Simulation summary

Compound & Symmetry & Case & experiment & Theory & Remark & Formation enthalpy [eV atom⁻¹] \\
\hline
La₄Pb₃ & I-43d & - & formation enthalpy = -489.1 kJ/mol (300 K, direct isoperibol calorimetry) & PET-OMat-S (machine-learned potential) & - & -0.64 \\
TiWPtCu & P4mm & - & - & LDA & doubtful: it includes the strain energy of another functional's geometry & -0.18 \\
BaSnS₂ & P2₁/c & - & - & LDA & doubtful: it includes the strain energy of another functional's geometry & -1.41 \\
AuCuFe₂Bi₂ & P-4m2 & - & - & PBE & - & 0.31 \\
ZrMo₃Te₈ & Pm & - & - & vdW-DF-cx & doubtful: it includes the strain energy of another functional's geometry & -0.32 \\
Ag₂KVF₆ & Fm-3m & - & - & PBEsol & - & -1.89 \\
molybdenum monoarsenide & P6₃/mmc & - & - & optB88-vdW & - & -0.19 \\
VW₂NbS₈ & P3m1 & - & - & vdW-DF2 & doubtful: it includes the strain energy of another functional's geometry & -1.03 \\
ordered Ga₀.₈Al₀.₂P₀.₂Sb₀.₈ & Cm & - & - & PBE & - & -0.18 \\
Al6N5Sb & P3m1 & - & - & PBEsol & - & -1.17 \\
TaNbW2O8 & Cmmm & - & - & LDA & - & -2.64 \\
Zr₂Ge₂TeO & P4mm & - & - & PBE & - & -0.98 \\
Ni₄TiGeO₈ & F-43m & - & - & PBEsol & not the ground state & -1.40 \\
NbRh & Pmma & - & - & SevenNet-l3i5 (machine-learned potential) & - & -0.40 \\
tungsten digermanide & I4/mmm & - & - & PET-MAD-S 1.6 (machine-learned potential) & - & 0.13 \\
B₅N₂As₃ & Imm2 & - & - & PET-MAD-S 1.6 (machine-learned potential) & - & -0.04 \\
FePd₃Cu₃Al & P-4m2 & - & - & PBEsol & - & -0.24 \\
ordered Hf₀.₂₅Zr₀.₅Ti₀.₂₅O₂ & Cm & - & - & SCAN & doubtful: it includes the strain energy of another functional's geometry & -3.71 \\
dinickel silicide & Pnma & - & formation enthalpy = -34.1 kcal/mol (orthorhombic, 298 K) & r2SCAN & doubtful: it includes the strain energy of another functional's geometry & -0.53 \\
AlBiFe₂O₆ & R3 & - & - & RPBE & - & -1.46 \\
ordered Hf₀.₅Ti₀.₅O₂ & P-4m2 & - & Hf0.5Ti0.5O2 (orthorhombic alpha-PbO2 type, disordered, Pbcn): formation enthalpy = -3.513 eV/atom (powder, 298 K, oxide-melt solution calorimetry with tabulated oxide enthalpies) & r2SCAN & doubtful: it includes the strain energy of another functional's geometry & -3.50 \\
Ba₂TiRuO₆ & Fm-3m & input structure in space group I4/m & - & SevenNet-l3i5 (machine-learned potential) & - & -2.42 \\
La₃TiO₆ & P-62m & - & - & SevenNet-l3i5 (machine-learned potential) & - & -3.21 \\
Ni2HfO4 & P21 & - & - & PBE+U & - & -2.34 \\
B₂S₂Te & I4₁md & - & - & PBE & - & -0.13 \\
ordered NaTa₀.₅Nb₀.₅O₃ & Pmm2 & - & - & PBEsol & - & -2.63 \\
ordered Hg₀.₇₅Zn₀.₂₅Te & Cmmm & - & - & PET-MAD-S 1.6 (machine-learned potential) & - & -0.11 \\
MnCoAs & P4/nmm & - & - & PBEsol & - & -0.23 \\
HfZrS4 & P21/c & - & - & PBEsol & - & -1.51 \\
ordered Ga₀.₆Al₀.₄P₀.₄Sb₀.₆ & R3m & - & - & PBE+D3 & - & -0.28 \\
LiRuGa2 & Fm-3m & - & - & PBE & - & -0.33 \\
TiHf₂NbO₈ & Cmm2 & - & - & LDA & doubtful: it includes the strain energy of another functional's geometry & -3.49 \\